Task: estimate the PBEsol result for NaCl-type CaS (at p = 2 GPa) (remark: without LO-TO splitting).
Answer: highest Γ-point phonon frequency 246 cm⁻¹
Experimentally, CaS (Fm-3m) at ambient pressure has a highest zone-centre phonon of 232 cm⁻¹ (infrared spectroscopy).

Q: What does PW91 give for cubic perovskite CsCdF3 (Pm-3m)?
A: The average volume per atom is 18.7 Å^3/atom.

Task: estimate the vdW-DF-C09 result for InTe (Fm-3m) (-1% biaxial strain in the (111) plane) (remark: doubtful).
Answer: strain-induced change in total energy 1.088 meV per atom

Q: What does LDA give for hexagonal ScB2 (P6/mmm, no. 191) (fixed YB2 cell)?
A: The DOS within ~0.2 eV of EF is 0.370 states/eV per atom, the mean magnitude of the group velocity on the Fermi surface is 5.488 10⁵ m/s, the Hill-averaged shear modulus GH is 131.8 GPa, the modulus of elasticity (Hill average) is 270.5 GPa, the elastic modulus C11 is 334.6 GPa and the elastic modulus C12 is 7.20 GPa.
In experiments on unstrained ScB2 (P6/mmm), the Young's modulus is 480 GPa (experiment quoted from Levchenko et al.).

Q: What does PBEsol give for SnSi5 (I-4m2)?
A: The average volume per atom is 22.2 Å^3/atom.

Q: What does LDA give for cubic Nb3Sb (Pm-3n, no. 223) (at p = 9 GPa)?
A: The average volume per atom is 17.1 Å^3/atom.
Experimentally, Nb3Sb (Pm-3n) at ambient pressure has a volume of 18.24 Å³/atom (diffraction).

Task: estimate the GFN1-xTB (tight binding) result for ε-Ti2N.
Answer: average volume per atom 12.3 Å^3/atom
Measurements on Ti2N (P42/mnm) find a volume of 12.37 Å³/atom (diffraction).

Q: What does r2SCAN+rVV10 give for 2H-SiC (biaxially strained by +1% in the (10-10) plane)?
A: The average volume per atom is 10.5 Å^3/atom.
Experimentally, unstrained SiC (P63mc) has a volume of 10.34 Å³/atom (diffraction).

Task: estimate the r²SCAN result for zinc blende SiGe.
Answer: conduction-band effective mass 0.26 m₀

Q: What does GFN1-xTB (tight binding) give for BeTe (F-43m) (+0.5% uniaxial strain along [111])?
A: The average volume per atom is 21.5 Å^3/atom.

Q: What does PET-MAD-S 1.6 (machine-learned potential) give for tetragonal Ga2BAs3 (I-4m2, no. 119)?
A: The Tr(κL)/3 at 300 K is 35.86 W/mK, the phonon thermal conductivity κph in the plane normal to c at 300 K is 40.30 W/mK and the directionally averaged lattice thermal conductivity at 300 K without isotope scattering is 37.37 W/mK.

Task: estimate the PBE+D3(BJ) result for brucite MgH2O2 (P-3m1) (+2.4% shear strain between [11-20] and [1-100]).
Answer: Hill-averaged shear modulus GH 42.40 GPa, modulus of elasticity (Hill average) 101.7 GPa, strain-induced change in total energy 0.839 meV per atom, stress in shear 1.411 GPa and ν (Hill average) 0.199
Experimentally, unstrained MgH2O2 (P-3m1) has a shear modulus of 35.8 GPa (Brillouin elastic constants).

Task: estimate the PBEsol result for cubic ZrPtGe (F-43m, no. 216).
Answer: average volume per atom 19.2 Å^3/atom
In the lab, ZrPtGe (Pnma) shows a volume of 16.91 Å³/atom (295 K, diffraction).

Task: estimate the r²SCAN result for CdHgSe2 (P-4m2).
Answer: mass per unit volume 6.674 g/cc, mean nearest-neighbor separation 2.664 Å, unit cell dimension a 4.365 Å, unit cell dimension c 6.149 Å and avg. NN distance at the Hg site (4 neighbors) 2.681 Å

Q: What does PBEsol give for Zr3TiN4 (Cmmm)?
A: The average volume per atom is 11.2 Å^3/atom.

Q: What does LDA give for tetragonal NbRuPtTi (P4mm, no. 99)?
A: The average volume per atom is 15.0 Å^3/atom.

Q: What does r²SCAN give for cubic NaLi2As (Fm-3m, no. 225)?
A: The conduction-band effective mass is 0.30 m₀.

Q: What does r²SCAN give for hexagonal close-packed Ti?
A: The bulk elastic modulus is 118 GPa.
Experimentally, it has a bulk modulus of 108 GPa (polycrystal, 293 K).

Task: estimate the PBEsol result for zinc blende ZnTe (at p = 1 GPa).
Answer: calculated smallest direct gap 1.351 eV
Experiment gives ZnTe (F-43m) at ambient pressure a band gap of 2.26 eV (298 K).

Task: estimate the HSE06@PBE result for rock salt KH.
Answer: calculated band gap 4.51 eV

Task: estimate the r²SCAN result for MgAgAs-type ScAuSn.
Answer: average volume per atom 22.6 Å^3/atom
Measurements on it find a volume of 22.04 Å³/atom (diffraction).

Task: estimate the PET-OMAD-S+D3(BJ) (machine-learned potential) result for zinc blende GaAs (-1.5% uniaxial deformation along [001]).
Answer: average volume per atom 21.9 Å^3/atom
Measurements on unstrained GaAs (F-43m) find a volume of 22.59 Å³/atom (diffraction).

Task: estimate the LDA (VWN) result for ε-TiH2 (at p = 7.5 GPa).
Answer: DOS within ~0.2 eV of EF 0.324 states/eV per atom, mean magnitude of the group velocity on the Fermi surface 2.812 10⁵ m/s, intraband plasma frequency ωp (isotropic average) 3.349 eV, Drude plasma frequency for light polarized in the basal plane 3.257 eV, c-axis unscreened plasma energy 3.524 eV and direction-averaged ρλ 14.90 10⁻¹⁶ Ω m²

Q: What does PET-OMat-S (machine-learned potential) give for rhombohedral HfTiC (R3m, no. 160)?
A: The lowest ω_opt(Γ) (< 0 if imaginary) is 198.1 cm⁻¹.